First-principles data

Mg2OTe in Pmmn by r²SCAN => average volume per atom 17.6 Å³/atom
Ba5Tl3O in P4/nmm by r²SCAN => largest atomic magnetic moment 0.39 μB, spontaneous magnetization 0.00 T, unsigned degree of spin polarisation at EF 0.00 %, ferromagnetic stabilization energy relative to the lowest competing magnetic order -29 meV per magnetic atom
Ti2NbO3 in P4/mmm by r²SCAN => K0 236 GPa
Ta2NbTe2 in I4/mmm, (001) surface by r²SCAN+rVV10 => vacuum work function 3.83 eV
ZrSi2-type titanium digermanide, (131) surface, slab: large by r²SCAN => Ead of F using r²SCAN -1.59 eV
Ti4Os2O in Fd-3m by r²SCAN => E_form -1.18 eV per atom
zirconium titanate in C2/c by r²SCAN+U => calculated direct gap Eg^dir 3.74 eV [measured: ZrTiO4 (alloy, Pbcn): band gap 3.65 eV (diffuse reflectance at room temperature)]
Be3BN3 in P63mc by DD-RSH-CAM => calculated Eg^dir − Eg (DD-RSH-CAM) 1.72 eV
KCu2H3P2O8F2 in C2/m by r²SCAN => K0 47 GPa
KHf4Nb8C8Se8 in P3m1 by r²SCAN => net magnetization 0.00 μB/atom
copper(II) chromate in P-1 by r²SCAN+U+rVV10 => K0 36 GPa
MgUHf22O24N16 in Pm, (021) surface by r²SCAN => surface energy 1.19 J/m^2